Simulation summary

- Li2ZnGe in F-43m: SCAN volume per atom 14.0 Å^3/atom; vs experimental value: volume 14.28 Å³/atom (diffraction)
- CsCl-type cesium bromide: r2SCAN+rVV10 total (electronic + ionic) dielectric constant 6.4; vs experimental value: static permittivity 6.38 (CsCl structure, 298 K, at 1.6 kHz)
- K2EuSiSe5 in P21/c: r2SCAN+rVV10 spin moment of europium 6.83 Bohr magnetons
- Gd5Si3 in P63/mcm: DFT-r2SCAN net spin moment 4.75 μB/atom
- D022 VNi3 in I4/mmm: rVV10 volume per atom 11.4 Å^3/atom; vs experimental value: volume 11.14 Å³/atom (diffraction)
- 3R-silver gallium oxide: PET-MAD, Reuss's bound at 300 K, on a structure that the potential relaxed and DFT didn't bulk modulus 141 GPa; vs experimental value: bulk modulus 169 GPa (3-layer polytype, powder, synchrotron XRD to 9.7 GPa)
- GaMo4S8 in F-43m, on the r2SCAN structure: mTASK calculated energy band gap 0.31 eV
- marcasite ruthenium diphosphide: revPBE E_form -0.59 eV/atom
- rutile TiO2 in P42/mnm: DFT-HSE06 volume per atom 10.3 Å^3/atom; vs experimental value: volume 10.41 Å³/atom (diffraction)
- MgTe2O5 in Pbcn: DFT-PBEsol E_form -1.54 eV/atom
- palladium(II) selenide in P42/mbc: SCAN volume per atom 19.8 Å^3/atom; vs experimental value: volume 19.50 Å³/atom (153 K, diffraction)
- B2 CoAl in Pm-3m: RPBE E_form -0.56 eV/atom; vs experimental value: formation enthalpy -26.4 kcal/mol (298 K)
- lanthanum tritelluride in Cmcm: vdW-DF2 volume per atom 36.8 Å^3/atom
- ErFeO3 in Pnma: PBE0 (remark: of the electrons alone, at long wavelengths) index of refraction (n) 2.22, birefringence 0.0540
- cubic gallium phosphide, geometry optimized with r2SCAN: G0W0 from HSE06 calculated energy band gap 2.55 eV; vs experimental value: band gap 2.24 eV (p-type)
- barium sulfate in Pnma: AM05 a-axis length 8.906 Å, b-axis length 5.476 Å, c lattice constant 7.188 Å; vs experimental value: a = 8.879, b = 5.454, c = 7.154 Å (diffraction, on the paper's own axes)